| compound | space group | case | functional | remark | calculated band-gap energy [eV] | measured |
|---|---|---|---|---|---|---|
| Pd1 Pt1 S2 Te2 | #6 | +1.6% biaxial strain in the (001) plane, other dimensions held | r²SCAN+D3(BJ) | - | 0.0 | - |
| ordered YSc0.5In0.5N2 | #8 | - | rSCAN | - | 1.4 | - |
| ordered GaTe0.5Se0.5 | - | sheet, +2% uniaxial strain in its plane, at right angles to a shortest lattice vector | DFT-LDA | - | 1.0 | - |
| ordered NbAs0.25P0.75 | #5 | +1.5% biaxial strain in the (001) plane, other dimensions held | DFT (PBE) | - | 0.0 | - |
| ordered In0.5Al0.5P0.5As0.5 | #25 | -1.5% biaxial strain in the (001) plane | r²SCAN+D4 | - | 1.3 | - |
| Bi1 O6 Sr2 Ta1 | #123 | at 12 GPa | r²SCAN+rVV10 | - | 0.0 | - |
| ordered Mg0.5Zn0.5O | #160 | - | GW (G₀W₀@PBE) | - | 3.4 | Mg0.5Zn0.5O (alloy, P63mc): band gap 4.5 eV (film) |
| Hf2 K1 O6 Sc1 | #38 | at 2.5 GPa | AM05 | - | 3.4 | - |
| NbWMo2 | P2/m | +2% biaxial strain in the (001) plane | revTPSS | - | 0.0 | - |
| Fe1 La2 O6 Sc1 | #123 | - | DFT (PBE) | - | 0.0 | - |
| Al3GaS6 | R3 | +0.75% uniaxial strain along [0001] | GW (G₀W₀@PBE) | - | 2.7 | - |
| MgCu2 | I4/mmm | - | DFT (PBE) | - | 0.0 | MgCu2 (Fd-3m): band gap 0 eV (a metal, no gap) |
| Zr2Si3C5 | P3m1 | - | BLYP | - | 1.0 | - |
| ordered SnS0.125Te0.875 | #47 | - | revTPSS | - | 0.0 | - |
| ordered HgSe0.5Te0.5 | #160 | - | B3LYP | doubtful: the k-mesh, or the interpolation on it, may be too coarse | 0.3 | - |
| Fe1 K1 Se2 | #15 | +1.5% biaxial strain in the (001) plane, other dimensions held | DFT (PBEsol) | - | 0.3 | - |
| C2 Si1 Ti1 | #156 | +3% biaxial strain in the (0001) plane, other dimensions held | hybrid DFT (HSE06) | - | 2.0 | - |
| Ge3 Hf1 O8 | #65 | - | DFT (PBE) | - | 1.8 | - |
| O5 Ti1 W1 | #38 | +4.5% uniaxial strain along [001], other dimensions held | DFT (PBEsol) | - | 0.0 | - |
| hydrogen selenide | #102 | - | r²SCAN+D3(BJ) | - | 4.1 | - |
| hafnium germanate | #65 | - | GW (G₀W₀@PBE) | - | 3.5 | - |
| Re1 Se2 Te2 W1 | #156 | - | rev-vdW-DF2 | - | 0.0 | - |
| N2 O1 Si1 Zr1 | #9 | on the lattice of GeSiN2O | DFT (PBEsol) | - | 3.2 | - |
| HfNiSi | F-43m | at 4 GPa | DFT (r2SCAN) | - | 0.9 | - |